First-principles data

When hafnium trisulphide (P2₁/m) is calculated with DD-r²SCANH, the computed largest energy gap near the Fermi level is 2.314 eV and the computed gap between the highest occupied and lowest unoccupied levels is 2.314 eV. In experiments on it, the band gap is 2.45 eV (monoclinic P2_1/m, single crystal, UV-VIS absorption).

We ran HSE06 on Al₄GaP₄As (Cm) and found that its computed band gap is 2.19 eV.